Computed values

Within HSE, LuBaPI2 in P-6m2 (at 6 gigapascals) is found to have a calculated minimum direct band gap of 1.262 eV. Within GGA-PBEsol, Mn2AlAs3 in P-6m2 (at 9 gigapascals) is found to have a density of states N(E) averaged over approximately EF ± 0.2 eV of 0.669 states/eV per atom. CdZnGa4O8 in F-43m was studied in GFN1-xTB (tight binding), where its lowest ω_opt(Γ) (< 0 if imaginary) equals 72.72 cm^-1. Within GGA-PBEsol, PbSn4Se5 in I4/mmm (biaxial ε∥ = +0.8%, (001) plane) is found to have a V/N of 27 Å³ per atom. Within revPBE, Na6SbBi in P-6m2 (+2% uniaxial deformation along [0001], cell otherwise fixed) is found to have an E(ε) − E(0) of 1.331 meV atom⁻¹ and a uniaxial normal stress (compression negative) of 0.701 GPa. rhombohedral Sb (biaxial ε∥ = -2%, (0001) plane) was studied in GGA-PBE, where its E(ε) − E(0) equals 7.531 meV atom⁻¹ and its ⟨σ∥⟩ (tension positive) equals -1.595 GPa. Experiment gives GaAs (F-43m) a band gap of 1.42 eV (zincblende, 297 K, earlier measurement quoted from literature). zinc-blende GaAs in F-43m was studied in GW (G0W0 from PBE), where its calculated minimum direct band gap equals 0.963 eV. ordered Sn0.5Ge0.5Se0.75Te0.25 in Pmmm was studied in PET-OMat-S (machine-learned potential) (remark: without LO-TO splitting), where its highest optical phonon frequency at Γ equals 139 cm^-1. Al2SbBr in Cm was studied in PBE+D3(BJ) (remark: without LO-TO splitting), where its highest optical phonon frequency at Γ equals 383 cm^-1. AlHf2NbO8 in I-4 was studied in GGA-PBEsol (remark: without LO-TO splitting), where its highest optical phonon frequency at Γ equals 797 cm^-1. Within PBEsol+D3, Li6S2HI in C2 is found to have a calculated minimum direct band gap of 3.614 eV. Within optB88-vdW, PbSnI4 in R-3m (biaxial ε∥ = +0.5%, (0001) plane) is found to have a hole effective mass mh* harmonically averaged over directions of 0.860 m_0, an E(ε) − E(0) of 0.176 meV atom⁻¹ and a ⟨σ∥⟩ (tension positive) of 0.130 GPa. Measurements on TiO2 (P42/mnm) find a band gap of 3.01 eV (rutile). rutile TiO2 in P4_2/mnm was studied in DFT-LDA, where its calculated band gap equals 1.8 eV. Within MACE-MPA-0 (machine-learned potential), HfZr2Ge2O10 in R-3m is found to have a lowest ω_opt(Γ) (< 0 if imaginary) of -114.0 cm^-1. Within GGA-PBEsol, ordered HgTe0.25Se0.75 in P-43m ((001) in-plane biaxial strain of +3%, no out-of-plane cell relaxation) is found to have an E(ε) − E(0) of 15.78 meV atom⁻¹ and a ⟨σ∥⟩ (tension positive) of 2.638 GPa. In the lab, unstrained Sb2Te3 (R-3m) shows a volume of 31.97 Å³/atom (302 K, diffraction). Within CHGNet 0.3.0+D3(BJ) (machine-learned potential), Sb2Te3 in R-3m (biaxial ε∥ = -1.5%, (0001) plane) is found to have a V/N of 31 Å³ per atom. Within GGA-PBEsol, ordered Si0.5Ge0.5 in P3m1 (at 1 gigapascals) is found to have a volume change of -1.173 %. Within r²SCAN+rVV10, NbMo3S8 in Imm2 (remark: doubtful) is found to have a density of states N(E) averaged over approximately EF ± 0.4 eV of 0.228 states/eV per atom. fluorite-type CoSi2 in Fm-3m (-0.8% biaxial strain in the (110) plane) was studied in PET-MAD-S 1.6 (machine-learned potential) (remark: without LO-TO splitting), where its highest optical phonon frequency at Γ equals 322 cm^-1. ordered W0.75Mo0.25O3 in P4/mmm (biaxial ε∥ = +2.4%, (110) plane) was studied in r²SCAN, where its ⟨σ∥⟩ (tension positive) equals 9.991 GPa. Within HSE06+D3(BJ), Na4SeSO8 in F222 (-3.6% uniaxial deformation along [100], cell otherwise fixed) is found to have a calculated band gap of 6.1 eV. Within GGA-PBE, CdCoO2 in P-4m2 (remark: not the ground state) is found to have a density of states N(E) averaged over approximately EF ± 0.2 eV of 0.496 states/eV per atom, an average band velocity magnitude at EF of 1.679 10⁵ m/s, an electron spin polarization in an energy window around EF of -90.23 % and a largest single-site spin moment (m_max) of 2.407 μ_B. ordered NiGe0.25Si0.75 in R3 (biaxial ε∥ = +1.2%, (0001) plane) was studied in r²SCAN, where its density of states N(E) averaged over approximately EF ± 0.2 eV equals 0.326 states/eV per atom, its E(ε) − E(0) equals 2.651 meV atom⁻¹ and its ⟨σ∥⟩ (tension positive) equals 2.996 GPa. Within TPSS, Ta2GeTe in Imm2 (-3% biaxial strain in the (010) plane) is found to have a calculated band gap of 0.0 eV.